Calculated properties

- (010) GST surface (#8), t_film = 12.0 Å: PET-MAD-S 1.6 (machine-learned potential) surface energy 0.1 J/m2
- Ge2Si2TaTi (#22): r2SCAN+rVV10 density of states within about 0.4 eV of the Fermi level 0.274 states/eV per atom
- (11-20) Co2Cu2Ni3 surface (#160), t_film = 3.7 Å: PBE work function 4.5 eV
- indium, (111)-oriented slab, roughly 10 angstroms thick: LDA (remark: doubtful) density of states within about 0.2 eV of the Fermi level 0.369 states/eV per atom
- Ag3In (#164): LDA energy of formation 0.0 eV/atom
- (11-20) wurtzite cadmium sulphide surface, t_film = 6.2 Å: PBE ionization energy 6.1 eV; vs experiment: CdS (P63mc): ionisation energy = 7.26 eV (photoemission)
- AsCoINi (#156), atomically thin sheet, 1-layer-thick film: LDA cleavage energy 0.3 J/m2
- Bi2O2Se (I4/mmm), (101) surface, 7.5 Å film: HSEsol ionization energy 5.4 eV; vs experiment: Bi2O2Se (I4/mmm): ionisation energy = 5.1 eV (n-type, valence band level)
- In3Se2S (Cm), sheet, 2 layers: PBE0@PBE theoretical smallest direct gap 2.477 eV
- MoSi6Ti2 (#21), neutral molybdenum vacancy, 36-atom host supercell, chemical potentials taken from the elemental phases: PBEsol defect formation energy 4.1 eV
- (100) BaGe2Zr surface (#31), t_film = 5.8 Å: LDA work function 3.2 eV
- AlCu (P4/mmm), (110) surface, 3.9 Å film: PET-OMat-S (machine-learned potential) surface energy 1.2 J/m2
- (100) NiRu5 surface (#31), t_film = 6.8 Å: r2SCAN+rVV10 density of states within about 0.2 eV of the Fermi level 1.361 states/eV per atom
- BCrTi (#189): PBE density of states within about 0.4 eV of the Fermi level 0.791 states/eV per atom, spin polarisation near the Fermi level 21.51 %, largest spin moment on one atom 0.856 μB
- vanadium disilicide, (0001)-oriented slab, roughly 8 angstroms thick: r2SCAN (remark: doubtful) density of states within about 0.2 eV of the Fermi level 0.943 states/eV per atom
- CoFe3Ni3Pt5 (#10): MACE-MPA-0 (machine-learned potential) shear modulus (Hill average) 91.38 GPa, Young's modulus (Hill average) 240.1 GPa
- BiSbSe3, atomically thin sheet: PBEsol electron affinity 5.0 eV
- CaHf2O6Pb (#25): LDA+U volume 13 Å³/atom
- MgO6Zn5 (#115): PBE density 4.101 g/cm³, mean distance to the nearest neighbour 1.995 Å, lattice constant a 5.666 Å, lattice constant c 5.640 Å, mean distance from Mg to its 4 nearest neighbours 1.987 Å, mean distance from Zn to its 4 nearest neighbours 2.003 Å
- Al5AsGaN4P (#143): HSE06@PBE theoretical band gap 1.4 eV
- Al3GaInSb5 (#8): rev-vdW-DF2 hole mass (harmonic mean over directions) 0.085 m_e, energy of mixing from Ga2Al3Sb5 and In2Al3Sb5 in the Imm2 structure 1.869 meV/atom
- ZrHfCN (R3m): r2SCAN density of states within about 0.4 eV of the Fermi level 0.228 states/eV per atom
- AsGeSe (#52), atomically thin sheet, 1-layer-thick film: HSE06@PBE theoretical smallest direct gap 2.781 eV
- In4SSeTe2 (#8), atomically thin sheet, 2 layers thick: LDA (remark: doubtful) ionization energy 5.2 eV
- (001) zinc metastannate surface (#12), t_film = 15.1 Å: PBEsol ionization energy 7.7 eV
- L12 NbZn3 (Pm-3m), (111) surface, 9.1 Å film: PBE mean distance to the nearest neighbour 2.624 Å, distance between the film's outermost nuclei 7.202 Å, shortest distance between two atoms 2.607 Å
- CdZnS2 (R3m), Ga substituting for Zn (site 2 of 2), 1 in 8: PBEsol (remark: doubtful) substitution energy 1.2 eV
- NbMoAs2 (P21/m), (010) surface, 6.9 Å film: PW91 work function 4.3 eV
- lanthanum lutetium oxide (#11): MACE-MPA-0 (machine-learned potential) volume 15 Å³/atom
- LiAg2 (P2/m), neutral Li vacancy, 24-atom cell, Li-rich: PET-OMAD-S (machine-learned potential) defect formation energy 1.2 eV
- C49 hafnium disilicide, neutral silicon vacancy (next to 6 Hf and 2 Si), 30 atoms/cell: PBEsol mean outward shift of the defect site's first shell of neighbours -0.052 Å, largest shift of a host atom 0.281 Å
- (110) LaOS surface (#64), t_film = 8.0 Å: BLYP+D3(BJ) electron affinity 1.2 eV